DFT results

We ran r2SCAN on the (11-20) face of HgMgO4Zn2 in P3m1 (t_film = 8.4 Å) and found that its ionization potential is 5.9 eV.
We ran PBE+D3 on a sheet of InGaS2 in P-3m1 (2 layers) and found that its ionization potential is 6.2 eV.
We ran r2SCAN on the (11-20) surface of CdBe4S3Se2 in R3m (7.2 Å film) and found that its ionization potential is 6.3 eV.
When the (100) face of K2NiF4-type CdCl4Cs2 (t_film = 8.1 Å) is calculated with HSE06, the ionization potential is 6.7 eV.
We ran PBEsol+D3(BJ) on a nanosheet of AlBr3 in C2/m (layer count 1) and found that its ionization potential is 6.7 eV.
In the lab, ZnSnP2 (I-42d) shows an ionisation energy of 5.2 eV. When the (110) surface of chalcopyrite ZnSnP2 in I-42d (7.9 Å film) is calculated with PBEsol+D3, the ionization potential is 5.2 eV.
When a nanosheet of S6Sn2Zr is calculated with HSE03, the ionization potential is 7.2 eV.
When the (001) surface of O2Ti (P42/mnm) is measured, the ionisation energy is 7.36 eV (single crystal, (001) face, photoelectron spectroscopy). When the (001) face of rutile O2Ti (t_film = 11.7 Å) is calculated with r2SCAN, the ionization potential is 6.4 eV.
When the (110) surface of AsGa (F-43m) is measured, the ionisation energy is 5.56 eV (single crystal, (110) face, cleaved surface, photoelectric yield). When the (110) face of zinc-blende AsGa in F-43m (t_film = 10.0 Å) is calculated with HSE06@PBE, the ionization potential is 5.3 eV.
When the (110) face of ClFLi2 in P4/mmm (t_film = 11.8 Å) is calculated with r2SCAN+D3(BJ), the ionization potential is 7.8 eV.
We ran HSE06 on a nanosheet of Ga2SeTe in R3m (2-layer) (remark: doubtful) and found that its ionization potential is 5.2 eV.
We ran PBE on the (11-20) face of AsGaInN in P3m1 (t_film = 5.6 Å) and found that its ionization potential is 4.8 eV.